Simulation summary

According to PBEsol+U, perovskite potassium nickel trifluoride (+2.4% strain applied along the [110] axis) has a total magnetic moment per atom of 0.00 μB/atom.

At the PET-OMat-S (machine-learned potential) level, BePtSe3 (Cmcm) (under an applied pressure of 4 GPa) shows a volume per atom of 20.2 Å³ per atom.

At the r²SCAN level, pyrite iron(II) disulfide shows a volume per atom of 13.1 Å³ per atom. As measured, it has a volume of 13.24 Å³/atom (diffraction).

At the rev-vdW-DF2 level, AuAlNI (R3m) shows a density of states N(E) averaged over approximately EF ± 0.2 eV of 0.332 states/eV per atom and an average band velocity magnitude at EF of 6.350 10⁵ m/s.

At the DFT-LDA level, rutile SnO2 (P42/mnm) (-1.6% biaxial strain in the (001) plane) shows an E_strained − E_unstrained of 6.153 meV per atom and a half-trace of the in-plane stress tensor (compression negative) of -5.366 GPa.

According to r²SCAN, ZrSnSe4 (Imma) has a volume per atom of 27.2 Å³ per atom.

At the GFN1-xTB (tight binding) level, In6AlP5As2 (R3m) shows a volume per atom of 25.9 Å³ per atom.

At the r²SCAN level, WMo2N3 (Cmc21) (under an applied pressure of 10 GPa) shows an a-axis lattice constant of 2.817 Å, a cell parameter along the b axis of 14.67 Å, a c of 5.685 Å, a ρ_calc of 11.81 g/cm^3, an average nearest-neighbor distance ⟨dNN⟩ of 2.150 Å and a minimum first-shell distance around N of 2.139 Å.

According to GGA-PBEsol, L12 AuCu3 (Pm-3m) has a density of states N(E) averaged over approximately EF ± 0.2 eV of 0.311 states/eV per atom.

According to PBE+D3(BJ), palladium diarsenide (PdAs2) (I4/mmm) ((001) biaxial strain, ε = +1.2%) has an a-axis lattice constant of 3.025 Å, a c of 11.25 Å, a ρ_calc of 8.270 g/cm^3, an average nearest-neighbor distance ⟨dNN⟩ of 2.707 Å, a minimum first-shell distance around Pd of 2.707 Å and a largest Pd–ligand distance in the first coordination shell of 3.025 Å. Experimentally, unstrained PdAs2 (Pa-3) has a density of 7.9 g/cm³.

At the PBE+D3 level, tetragonal lanthanum oxyfluoride (-2.4% strain applied along the [110] axis) shows an E_strained − E_unstrained of 5.203 meV per atom and a tension-positive uniaxial stress of -4.311 GPa.

According to r²SCAN, C15 TaV2 (+2% strain applied along the [001] axis) has a volume per atom of 15.0 Å³ per atom. Experiment gives unstrained TaV2 (Fd-3m) a volume of 15.29 Å³/atom (diffraction).

At the PET-OMat-S (machine-learned potential) level, ε-titanium dihydride (I4/mmm) ((110) biaxial strain, ε = +0.5%) shows a lowest ω_opt(Γ) (< 0 if imaginary) of 1053 cm-1.

According to GGA-PBE, ScNb3 (P2/m) (-2% uniaxial strain along [100]) has a volume per atom of 19.1 Å³ per atom.

At the B3LYP level, silicon disulfide (SiS2) (P21/c) ((100) biaxial strain, ε = +0.5%) shows a theoretical electronic band gap of 4.46 eV.

According to GGA-PBEsol, Hf2GeSiO8 (I-4) (remark: without LO-TO splitting) has a highest optical phonon frequency at Γ of 850 cm-1.

At the GGA-PBEsol level, FePtNi6 (P4/mmm) shows an a-axis lattice constant of 3.556 Å, a c of 7.077 Å, a ρ_calc of 11.19 g/cm^3 and an average nearest-neighbor distance ⟨dNN⟩ of 2.471 Å.

According to GGA-PBEsol, ordered In0.5Al0.5P0.5Sb0.5 (Pmm2) (+0.75% strain applied along the [100] axis) has a volume per atom of 27.1 Å³ per atom.

At the PBE0@PBE level, ordered MoS1.5Se0.5 (P3m1) shows a theoretical electronic band gap of 1.82 eV. In the lab, MoS1.5Se0.5 (alloy, P63/mmc) shows an optical gap of 1.79 eV (1 layer, photoluminescence).

According to GGA-PBEsol, LiMgPtSn (F-43m) has a C44 of 76.30 GPa, a polycrystalline Poisson's ratio ν (Hill average) of 0.298, a speed of sound (longitudinal, polycrystalline) of 4.273 km s⁻¹, a transverse elastic wave velocity in the polycrystal of 2.293 km s⁻¹ and a Debye temperature derived from elastic moduli of 299.4 K.

At the GGA-PBE level, Mg3SSeTe (Imm2) (remark: without LO-TO splitting) shows a highest optical phonon frequency at Γ of 332 cm-1.

At the PET-OMat-S (machine-learned potential) level, an ultrathin sheet of CuSnO2 shows a mean 2D Young's modulus of 58.46 N/m.

At the GGA-PBE level, Mn3S2Se (I-4m2) (under biaxial strain of -3.6% in the (001) plane, other dimensions fixed) (remark: not the ground state) shows a density of states N(E) averaged over approximately EF ± 0.2 eV of 0.557 states/eV per atom, a spin polarisation near the Fermi level of -35.21 %, a largest local magnetic moment (spin contribution) of 4.236 Bohr magnetons, an E_strained − E_unstrained of 19.75 meV per atom and a half-trace of the in-plane stress tensor (compression negative) of -3.421 GPa.

According to DFT-LDA, ordered Ba0.5Sr0.5RuO3 (Amm2) (under biaxial strain of +1% in the (010) plane, other dimensions fixed) has a density of states N(E) averaged over approximately EF ± 0.2 eV of 0.621 states/eV per atom.

At the SCAN level, KAuMnS2 (I-4m2) (remark: not the ground state) shows a directionally averaged hole effective mass (harmonic mean) of 1.511 m0 and a largest local magnetic moment (spin contribution) of 4.316 Bohr magnetons.

At the SCAN level, ordered HfSe1.75Te0.25 (Pm) ((001) biaxial strain, ε = +3%) shows a theoretical lowest direct bandgap of 0.383 eV.

At the GGA-PBEsol level, Pa3Sb4 (I-43d) shows a volume per atom of 26.2 Å³ per atom.

According to GGA-PBE, DyBi2O4F (P4/mmm) has a ρ_calc of 8.605 g/cm^3, an average nearest-neighbor distance ⟨dNN⟩ of 2.383 Å, an a-axis lattice constant of 3.850 Å, a c of 8.635 Å and an average nearest-neighbor distance at the 20-coordinate F site of 3.466 Å.

According to r²SCAN+D3(BJ)-ATM, Li3LaBi2 (P-3m1) ((0001) biaxial strain, ε = +1%) has an E_strained − E_unstrained of 1.394 meV per atom and a half-trace of the in-plane stress tensor (compression negative) of 0.912 GPa.

At the GGA-PBE level, θ-Al2O3 (C2/m) (+0.5% biaxial strain in the (001) plane) shows an a-axis lattice constant of 11.99 Å, a cell parameter along the b axis of 2.954 Å, a c of 5.656 Å, a ρ_calc of 3.486 g/cm^3, an average nearest-neighbor distance ⟨dNN⟩ of 1.805 Å and a minimum first-shell distance around Al of 1.771 Å. Experiment gives Al2O3 (C2/m) a = 11.86, c = 5.63 Å (powder, X-ray diffraction, on the paper's own axes). Experiment gives unstrained Al2O3 (θ, C2/m) a density of 3.56 g/cm³ (293 K).

At the PBE+D3(BJ) level, Ru2Cl5Br (Amm2) shows an a-axis lattice constant of 5.654 Å, a cell parameter along the b axis of 10.53 Å, a c of 6.198 Å, a ρ_calc of 4.134 g/cm^3, an average nearest-neighbor distance ⟨dNN⟩ of 2.372 Å and a minimum first-shell distance around Br of 2.482 Å.

At the WC level, Mo2CoS4 (C2/m) shows a theoretical electronic band gap of 0.00 eV.